quartz-type boron phosphate in P3₁21, +1% equibiaxial strain in (0001) | HSE06@PBE | calculated band gap: 9.16 eV
Fe2GaAl in P4/mmm | r2SCAN meta-GGA | calculated band gap: 0.00 eV
ordered Ga₀.₅Al₀.₅N in P3m1, ε_[11̄00] = +0.5%, uniaxial | HSE06@PBE | calculated band gap: 4.19 eV
WRu2 in Fd-3m | WC | calculated band gap: 0.00 eV
CSi₃ in Fmm2 | GGA-PBEsol | calculated band gap: 0.00 eV
ordered ZnS₀.₅Se₀.₅ in P3m1, -1.2% equibiaxial strain in (0001) | GLLB-SC | calculated band gap: 2.47 eV
Mn₃ZnO₄ in R3̄m | GGA-PBE | calculated band gap: 0.00 eV
YScAlN₃ in P3m1, ε = +2.4% along [11̄00], all other strain components zero | DFT-LDA | calculated band gap: 0.18 eV
fluorite-type magnesium fluoride | GGA-PBEsol | calculated band gap: 6.30 eV [lab value: MgF2 (P42/mnm): band gap 12.4 eV (reflectance)]
Li₂PbMgP₂O₈ in P3̄, ε_[112̄0] = -1.6%, uniaxial | GGA-PBE | calculated band gap: 4.83 eV
ordered Sn₀.₂₅Si₀.₇₅O₂ in P4̄ | PBE0 | calculated band gap: 6.39 eV
GeBi2Sb2I2 in R-3m | HSE06 hybrid DFT | calculated band gap: 0.43 eV
SnC₃ in P4̄m2, ε_[001] = +0.8%, uniaxial | PBE0@PBE | calculated band gap: 1.65 eV
CdZn₂Al₂O₆ in R3m | HSE06 hybrid DFT | calculated band gap: 2.19 eV
arsenic trisulfide, 2D form, -1% in-plane uniaxial strain perpendicular to the shortest lattice vector | HSE06@PBE | calculated band gap: 3.10 eV
Al₂BN₃, 2D form, ε_biax = +1% in plane | HSE06@PBE | calculated band gap: 4.32 eV
Sn3S2Se4 in P3m1, +0.75% uniaxial strain along [1-100] | PBE+D3 | calculated band gap: 0.62 eV
MgZnCl4 in C2/m, -0.8% biaxial strain in the (100) plane | PBEsol+D3 | calculated band gap: 4.71 eV
zirconium silicate in F4̄3m, constrained to the TiSiO₄ lattice | HSE06 hybrid DFT | calculated band gap: 6.55 eV [lab value: unstrained ZrSiO4 (phase not stated): band gap 6.5 eV (approximate)]
InGa₂As₂Sb in Imm2, +2% equibiaxial strain in (001) | GGA-PBEsol | calculated band gap: 0.00 eV
beta-gallium nitride, +3% equibiaxial strain in (001) | GGA-PBE | calculated band gap: 1.19 eV [lab value: unstrained GaN (cubic, F-43m): band gap 3.3 eV]
fluorite-type Al2Cu in Fm-3m, -3% biaxial strain in the (001) plane, other dimensions held | r2SCAN+D4 | calculated band gap: 0.00 eV [lab value: unstrained Al2Cu (Al2Cu type, I4/mcm): band gap 0 eV (a metal, no gap)]
MgZn₂O₃ in Cmc2₁, Cmc21 ordering, 33% unlike pairs | HSE06@PBE | calculated band gap: 3.20 eV [lab value: MgZn2O3 (alloy, P63mc): band gap 3.99 eV (film, optical transmission)]
ordered W₀.₅Mo₀.₅O₃ in P42₁2 | GGA-PBE | calculated band gap: 0.23 eV
ordered Mg₀.₅Cd₀.₅SnS₂ in Cmmm, external pressure of 8 GPa | r2SCAN meta-GGA | calculated band gap: 0.00 eV
lithium fluoride in Fm3̄m | DFT-LDA | calculated band gap: 9.29 eV [lab value: band gap 13.6 eV (direct, at zone centre)]
LaPb₂TaO₆ in C2/m, +2.4% equibiaxial strain in (001) | GGA-PBEsol | calculated band gap: 1.72 eV
Ga₃PO₇ in R3m | HSE06 hybrid DFT | calculated band gap: 5.36 eV
SrMg2N2 in P4mm | GW (G0W0 from PBE) | calculated band gap: 1.89 eV
TiO2 in P3121 | SCAN | calculated band gap: 3.76 eV [lab value: TiO2 (phase not stated): band gap 3.2 eV (pure)]
AgInClBr in Amm2, -1.5% uniaxial strain along [100], other dimensions held | HSE06@PBE | calculated band gap: 1.75 eV
ordered Ga₀.₂₅Al₀.₇₅N in Cm, -1.5% equibiaxial strain in (001) | GLLB-SC | calculated band gap: 5.59 eV [lab value: Ga0.25Al0.75N (alloy, P63mc): band gap 5.2 eV (film, doped, 295 K, photoluminescence)]